## Fr3KBr4 (Cmmm, orthorhombic), uniaxial strain ε = +3% along [010]
DFT-r2SCAN results
atomic volume: 49.2 Å3/atom

## NaH3NBr (P21)
MACE-MPA-0+D3(BJ) (machine-learned potential) results
atomic volume: 15.8 Å3/atom

## Ce2SeH4 (R-3m)
DFT-PBEsol results
atomic volume: 13.5 Å3/atom

## CdMgSe2 (P3m1, trigonal)
DFT-r2SCAN results
atomic volume: 27.6 Å3/atom

## BaBi2 (C2/m)
BEEF-vdW results
atomic volume: 41.5 Å3/atom

## Sr2Ca4SeTe5 (C2/m, monoclinic), uniaxial strain ε = +1% along [010]
DFT-PBEsol results
atomic volume: 32.0 Å3/atom

## TiMnAs (P-62m), spins parallel
DFT (LDA) results
atomic volume: 13.1 Å3/atom

## Ca5Pb4Al (P4/mmm, tetragonal), P = 2 GPa
DFT-PBEsol results
atomic volume: 26.7 Å3/atom

## LiZrPd2 (P63/mmc, hexagonal)
DFT (LDA) results
atomic volume: 15.8 Å3/atom

## C12H4I4Te2S4 (P-1, triclinic)
r2SCAN+D3(BJ)-ATM results
atomic volume: 20.0 Å3/atom

## Hf5AlC2 (P-6m2, hexagonal)
PET-OMat-S (machine-learned potential) results
atomic volume: 17.4 Å3/atom

## TaNb3W2Mo6 (Immm, orthorhombic), P = 6 GPa
DFT-PBEsol results
atomic volume: 15.7 Å3/atom

## Cr2AlC MAX phase (P63/mmc, hexagonal)
DFT-HSE06 results
atomic volume: 10.7 Å3/atom

## BaZn2 (C2/c, monoclinic)
DFT-PBEsol results
atomic volume: 24.4 Å3/atom

## Sc4AgGa2In (R-3m, rhombohedral), P = 12 GPa
DFT-r2SCAN results
atomic volume: 17.9 Å3/atom

## BaCu3O4 (Cmmm, orthorhombic)
PET-OMat-S (machine-learned potential) results
atomic volume: 15.5 Å3/atom
lab value: volume 14.80 Å³/atom (diffraction)

## Ba2ZnAl (Imm2), -2.25% biaxial strain in the (100) plane
N12 results
atomic volume: 29.9 Å3/atom

## Nb6AlGa (Pm-3, cubic)
r2SCAN+SOC results
atomic volume: 17.3 Å3/atom

## BaRh3Zn2 (P6/mmm, hexagonal)
PET-OMat-S (machine-learned potential) results
atomic volume: 18.7 Å3/atom

## TlUF6 (R-3, rhombohedral)
optPBE-vdW results
atomic volume: 17.9 Å3/atom

## Cs4RbKAs2 (P-62m)
DFT-PBEsol results
atomic volume: 43.4 Å3/atom

## Cd4ZnS5 (R3m, rhombohedral), biaxially strained by +1.6% in the (0001) plane
Stillinger-Weber (force field) results
atomic volume: 24.2 Å3/atom

## LaAuCu2 (Cmcm, orthorhombic)
SevenNet-l3i5 (machine-learned potential) results
atomic volume: 19.6 Å3/atom

## InCrBF6 (P1), spins parallel
DFT-PBEsol results
atomic volume: 16.3 Å3/atom

## hexagonal Pd2Si, uniaxial strain ε = +0.75% along [11-20]
DFT-PBEsol results
atomic volume: 13.9 Å3/atom
lab value: unstrained Pd2Si (P-62m): volume 13.94 Å³/atom (diffraction)

## Co5RuAl6 (Cmmm)
DFT-r2SCAN results
atomic volume: 11.6 Å3/atom

## LaScPtPdZn4 (Amm2, orthorhombic)
DFT-HSE06 results
remark: doubtful: it relaxed to a cell whose proportions differ from the given one's by over 8%
atomic volume: 18.9 Å3/atom

## Sc6SnGeTe4 (C2/m, monoclinic)
DFT-PBEsol results
atomic volume: 23.9 Å3/atom

## Cu4Ca2SiGeS8 (Amm2, orthorhombic)
DFT-r2SCAN results
atomic volume: 19.9 Å3/atom

## BaLa2SnO6 (P4/mmm, tetragonal)
SevenNet-0 (machine-learned potential) results
atomic volume: 18.8 Å3/atom

## HfCr3C2N2 (C2/m, monoclinic)
DFT-PBEsol results
atomic volume: 9.1 Å3/atom

## WTiPt2 (Cmmm, orthorhombic)
SevenNet-l3i5 (machine-learned potential) results
atomic volume: 15.4 Å3/atom